{"compound": "Ba4Nb25O40", "space_group": "P2/m, #10", "method": "r2SCAN", "mean atomic volume [Å3/atom]": 13.1}
{"compound": "Ta2MoIr", "space_group": "Fm-3m, #225", "method": "r2SCAN", "mean atomic volume [Å3/atom]": 16.3}
{"compound": "Ho5V2O12", "space_group": "C2/m", "method": "r2SCAN+rVV10", "smallest energy separation to the next band among states near the valence band maximum [eV]": 1.27, "hole effective mass in the lightest direction [m_e]": 1.26, "depth of the highest opposite-spin valence state below the valence band maximum [eV]": 1.23, "separation ΔE between the top valence band and the next lower band at the hole band edge [eV]": 1.33}
{"compound": "CuPd16Se31", "space_group": "P1, #1", "system": "(1 0 0) facet", "method": "r2SCAN", "remark": "perhaps lowered by a distortion", "surface energy σ [J m-2]": 0.55}
{"compound": "CaGdPt4", "space_group": "F-43m, #216", "method": "r2SCAN", "shear modulus [GPa]": 67, "E [GPa]": 177}
{"compound": "BaCuSi", "space_group": "P63/mmc, #194", "method": "r2SCAN", "density [g/cm³]": 5.04, "E_hull (compound itself excluded from the hull) [meV per atom]": 70, "atomization energy per atom [eV per atom]": 3.84, "D(EF) [per eV per atom]": 0.66}
{"compound": "Ti4N", "space_group": "Cmmm", "system": "(010) surface", "method": "r2SCAN+rVV10", "vacuum work function [eV]": 3.96}
{"compound": "Ti2PdCu2", "space_group": "Immm, #71", "system": "no spin", "method": "r2SCAN", "density [g/cm³]": 7.81, "atomization energy per atom [eV per atom]": 4.50, "D(EF) [per eV per atom]": 0.739}
{"compound": "chalcopyrite ZnSiAs2", "space_group": "I-42d, #122", "system": "neutral Va_Si defect", "method": "r2SCAN", "change in total cell magnetization due to one vacancy [Bohr magnetons]": 0.00}
{"compound": "tetragonal ErPO4", "method": "r2SCAN", "mean atomic volume [Å3/atom]": 11.6, "expt.": "volume = 11.73 Å³/atom (diffraction)"}
{"compound": "LiAgIn2S4", "space_group": "I-4, #82", "method": "r2SCAN+rVV10", "shear modulus [GPa]": 16, "E [GPa]": 42}
{"compound": "CuTlAs", "space_group": "P4/nmm, #129", "method": "r2SCAN+rVV10", "total magnetic moment per atom [μB/atom]": 0.00}
{"compound": "BaSrZrNbO6", "space_group": "P4mm, #99", "method": "PBEsol", "mean atomic volume [Å3/atom]": 13.8}
{"compound": "Hf7MoO16", "space_group": "P1, #1", "method": "r2SCAN0", "remark": "the magnetic order is undecided", "total magnetic moment per atom [μB/atom]": 0.08}
{"compound": "MgTe2O5", "space_group": "Pbcn, #60", "method": "r2SCAN", "remark": "with most of the surface rearranged", "elongation of the equilibrium crystal shape": 1.068, "flatness of the Wulff construction": 1.49, "fraction of the Wulff shape covered by the predominant {hkl} family [%]": 56, "mean specific surface energy of the Wulff polyhedron [J m-2]": 0.46, "E_form (5 nm NP) [eV per atom]": -1.546, "sphericity of the Wulff shape": 0.89}
{"compound": "Y4AlSe2", "space_group": "I4/mmm, #139", "method": "r2SCAN", "shear modulus [GPa]": 38, "E [GPa]": 96}
{"compound": "YFe2B6", "space_group": "Immm, #71", "method": "r2SCAN", "elongation of the equilibrium crystal shape": 1.25, "flatness of the Wulff construction": 1.08, "fraction of the Wulff shape covered by the predominant {hkl} family [%]": 57, "mean specific surface energy of the Wulff polyhedron [J m-2]": 2.104, "E_form (5 nm NP) [eV per atom]": -0.298, "sphericity of the Wulff shape": 0.92}
{"compound": "Bi2Sn3Te6", "space_group": "R-3m, #166", "method": "r2SCAN", "total magnetic moment per atom [μB/atom]": 0.00}
{"compound": "Sr2Pt8As", "space_group": "Amm2, #38", "method": "r2SCAN", "mean atomic volume [Å3/atom]": 19.0}
{"compound": "Cu2CdSnTe4", "space_group": "I-42m", "system": "(110) surface, against: Si", "method": "r2SCAN+rVV10", "ionization potential (semilocal DFT) [eV]": 5.16, "semilocal electron affinity χ = E_vac − EC [eV]": 4.98}
{"compound": "TmFe2B2", "space_group": "I4/mmm, #139", "system": "(0 0 1) facet", "method": "RPBE", "Ead of H using RPBE [eV]": -0.71}
{"compound": "SiO", "space_group": "P4/nmm", "method": "r2SCAN+rVV10", "formation energy [eV per atom]": -1.28, "expt.": "SiO (amorphous): formation enthalpy = -103 kcal/mol"}
{"compound": "Cd4OS3", "space_group": "Pmn21", "method": "HSE06", "computed smallest direct gap [eV]": 1.80}
{"compound": "BaAs2P", "space_group": "C2/m", "method": "r2SCAN+rVV10", "formation energy [eV per atom]": -0.79}
{"compound": "RbLiMgO2", "space_group": "C2/m, #12", "method": "HSE06", "computed smallest direct gap [eV]": 5.02}
{"compound": "Y2(CN2)3", "space_group": "C2/m, #12", "method": "HSE06", "computed smallest direct gap [eV]": 3.77, "computed Eg^SOC [eV]": 3.56}
{"compound": "ordered Sn0.25Ge0.5Si0.25", "space_group": "I-42d, #122", "system": "(1 0 2) facet", "method": "PBEsol", "surface energy σ [J m-2]": 0.99}
{"compound": "Sc3MgO", "space_group": "Pm-3m", "system": "(221) surface", "method": "r2SCAN", "surface energy σ [J m-2]": 1.40}
{"compound": "double perovskite Ca2FeWO6", "method": "r2SCAN+U", "computed smallest direct gap [eV]": 1.87}
{"compound": "Zr4MoC5", "space_group": "R-3m", "method": "PBEsol", "shear modulus [GPa]": 178, "E [GPa]": 434}
{"compound": "PtAs2", "space_group": "Pa-3, #205", "method": "r2SCAN", "mean atomic volume [Å3/atom]": 18.1, "expt.": "volume = 17.71 Å³/atom (diffraction)"}
{"compound": "ordered AgGaSe1.5S0.5", "space_group": "C2, #5", "system": "(1 1 0) facet", "method": "r2SCAN", "surface energy σ [J m-2]": 0.37}